DFT results

MnSb2O6 in P-31m, (11-20) surface, 7.8 Å film; HSE12s; computed band-gap energy: 1.99 eV; vs lab value: MnSb2O6 (P321): band gap 1.78 eV (nanostructure, photoacoustic spectroscopy)
La₈CuSn₂ in No. 2; SG4; computed band-gap energy: 0.00 eV
MgCo₄Ge₆ in No. 121, (001) slab, 12.9 Å film; HSE; computed band-gap energy: 0.00 eV
IrPdCuGa in No. 216, (110) slab, 8.4 Å film; GGA-PBEsol; computed band-gap energy: 0.00 eV
MgCd₃TeSe₃ in No. 160; HSE; computed band-gap energy: 1.82 eV
Zr₈Au in No. 139; EV93; computed band-gap energy: 0.00 eV
Pt₃TeSe₄S in No. 8; TM; computed band-gap energy: 0.00 eV
AgSn4Sb5 in I4/mmm, (110) surface, 12.0 Å film; HSE; computed band-gap energy: 0.00 eV
Mg₂CdZn₃S₆ in No. 157; evGW0@PBEsol; computed band-gap energy: 3.70 eV
SnGe₄Se₂Te₃ in No. 160, (112̄0) slab, 6.2 Å film; HSE12 (remark: doubtful: the cell's symmetry or starting geometry may have kept it from a lower structure); computed band-gap energy: 1.16 eV
ZnInNO in No. 26, (010) slab, 5.8 Å film; evGW0@r²SCAN (remark: doubtful: the cells may differ in a second way, such as a distortion that only some of them made, so their differences needn't come from the stated change); computed band-gap energy: 2.72 eV
KNO₂ in No. 14; r²SCAN; computed band-gap energy: 2.95 eV